{"compound": "W3Fe5", "space_group": "P4/mmm", "system": "at a pressure of 1.5 GPa", "method": "PBEsol", "N(E) within ~0.2 eV of EF [states/eV per atom]": 0.809, "spin polarization near EF [%]": 4.19, "maximum atom-resolved spin moment [μ_B]": 1.999}
{"compound": "Ta3Mn3Ir3Al2Tl", "space_group": "Imm2", "method": "r2SCAN+rVV10+SOC", "theoretical energy band gap [eV]": 0.36}
{"compound": "Hf2Ti2CN", "space_group": "Cmmm", "method": "r2SCAN", "total EPC strength λ": 0.377, "mean free path of electrons at 300 K [nm]": 5.391}
{"compound": "L12 VNi3", "method": "SCAN+rVV10", "volume [Å³/atom]": 10.8, "experimental value": "VNi3 (I4/mmm): volume = 11.14 Å³/atom (diffraction)"}
{"compound": "Mg2ZnCdTe4", "space_group": "Pm", "system": "-2.4% biaxial strain in the (001) plane", "method": "r2SCAN", "remark": "without LO-TO splitting", "top zone-centre optical mode [cm-1]": 275}
{"compound": "NbRh", "space_group": "P4/mmm", "system": "biaxially strained by +0.8% in the (100) plane", "method": "BEEF-vdW", "N(E) within ~0.2 eV of EF [states/eV per atom]": 0.883, "Fermi velocity averaged over the Fermi surface [10⁵ m/s]": 5.766, "E_strain [meV/atom]": 2.134, "average of the two in-plane principal stresses (tension taken as positive) [GPa]": 3.097}
{"compound": "NbInPb", "space_group": "Cmcm", "system": "on the lattice of NbInSn", "method": "PBEsol", "min. optical phonon freq. at Γ (imag. as negative) [cm-1]": 56.32}
{"compound": "L12 Ni3Co", "method": "PBEsol+DMFT", "long-time d-shell moment in the paramagnet (maximum over sites) [μ_B]": 1.416, "maximum equal-time d-shell moment [μ_B]": 1.796, "quasi-particle mass in units of the bare band mass": 3.157}
{"compound": "LuCuO2", "space_group": "R-3m", "method": "PBEsol", "remark": "doubtful: two programs disagree under PBEsol", "harmonic mean of the directional hole effective masses [m_e]": 1.383}
{"compound": "Ga2Al3P4As", "space_group": "Imm2", "system": "+2.4% biaxial strain in the (010) plane", "method": "TASK", "theoretical energy band gap [eV]": 2.23}
{"compound": "Cu3InFe2S6", "space_group": "C2", "method": "HSE06", "remark": "not the ground state", "maximum atom-resolved spin moment [μ_B]": 3.821}
{"compound": "Mg4SnGeO8", "space_group": "P3m1", "method": "r2SCAN+D3(BJ)-ATM", "electron effective mass [m_e]": 0.40}
{"compound": "BeGeSb2", "space_group": "I-42d", "method": "rMS-RPBEl", "formation energy from the elements [eV atom⁻¹]": 0.04}
{"compound": "LiHSe", "space_group": "Ama2", "method": "r2SCAN", "volume [Å³/atom]": 18.3}
{"compound": "BaAg2HfSe3S", "space_group": "P1", "method": "AM05", "remark": "doubtful: the cells may differ in a second way, such as a distortion that only some of them made, so their differences needn't come from the stated change", "formation energy referenced to the I222 phases of BaAg2HfSe4 and BaAg2HfS4 [meV/atom]": -3.978}
{"compound": "Ni2AgZn", "space_group": "P4/mmm", "method": "PBEsol", "remark": "without LO-TO splitting", "top zone-centre optical mode [cm-1]": 256}
{"compound": "Be4Te3O", "space_group": "P-43m", "method": "HSE06", "electron effective mass [m_e]": 0.40}
{"compound": "AgCuCdSiSe4", "space_group": "I-4", "system": "+3.6% uniaxial deformation along [110], cell otherwise fixed", "method": "HLE16", "theoretical energy band gap [eV]": 1.22}
{"compound": "TiPt4Al3", "space_group": "I4/mmm", "method": "N12", "formation energy from the elements [eV atom⁻¹]": -0.91}
{"compound": "HfZrGa", "space_group": "P4/nmm", "method": "PBEsol", "N(E) within ~0.2 eV of EF [states/eV per atom]": 0.930, "modulus of rigidity (Hill average) [GPa]": 46.76, "E_VRH [GPa]": 123.4, "elastic constant C11 [GPa]": 142.9, "elastic constant C12 [GPa]": 102.1, "elastic constant C13 [GPa]": 77.01}
{"compound": "BaSr2Zn3O6", "space_group": "C2", "system": "at a pressure of 3 GPa", "method": "r2SCAN+SOC", "volume [Å³/atom]": 15.2}
{"compound": "Ta4GeSiN2", "space_group": "P-6m2", "system": "using the V4GeSiN2 cell parameters", "method": "HSE06", "N(E) within ~0.2 eV of EF [states/eV per atom]": 0.446}
{"compound": "HfGe4SiN8", "space_group": "R3m", "method": "mBJ", "harmonic mean of the directional hole effective masses [m_e]": 0.735}
{"compound": "Co2GaGe", "space_group": "Fm-3m", "system": "biaxially strained by +1.5% in the (001) plane", "method": "WC", "net magnetic moment μ [μB/atom]": 0.31}
{"compound": "CuNCO", "space_group": "Cmcm", "method": "MACE-MPA-0+D3(BJ) (machine-learned potential)", "volume [Å³/atom]": 12.3}
{"compound": "CdZnTe2", "space_group": "P-4m2", "method": "HSE06", "remark": "doubtful: it includes the strain energy of another functional's geometry", "formation energy from the elements [eV atom⁻¹]": -0.59}
{"compound": "NaAlSi", "space_group": "P-6m2", "method": "r2SCAN", "formation energy from the elements [eV atom⁻¹]": -0.03}
{"compound": "Zn3Se2Te", "space_group": "P3m1", "method": "r2SCAN", "theoretical minimum vertical band gap [eV]": 1.024}
{"compound": "InN", "space_group": "P-6m2", "method": "HSE06", "remark": "without LO-TO splitting", "top zone-centre optical mode [cm-1]": 307, "experimental value": "InN (F-43m): highest zone-centre phonon = 457 cm⁻¹ (film, Raman scattering)"}
{"compound": "TaNb2Mo2Rh", "space_group": "I4mm", "system": "at 16 GPa", "method": "optB88-vdW", "N(E) within ~0.4 eV of EF [states/eV per atom]": 0.665}
{"compound": "ZrMoN", "space_group": "Pmn21", "system": "on the lattice of TiMoN", "method": "PBEsol", "N(E) within ~0.2 eV of EF [states/eV per atom]": 0.477, "isotropically averaged Drude plasma energy [eV]": 5.033, "ρ × λ (directional average) [10⁻¹⁶ Ω m²]": 10.23}
{"compound": "coesite (SiO2)", "space_group": "C2/c", "system": "-1.2% biaxial strain in the (100) plane", "method": "r2SCAN+D3(BJ)", "one-third of the trace of the high-frequency dielectric tensor": 2.555, "directionally averaged long-wavelength refractive index": 1.599, "experimental value": "unstrained SiO2 (coesite, monoclinic, C2/c): refractive index = 1.599 (at 589 nm); unstrained SiO2 (α-quartz, P3121): electronic permittivity = 2.4"}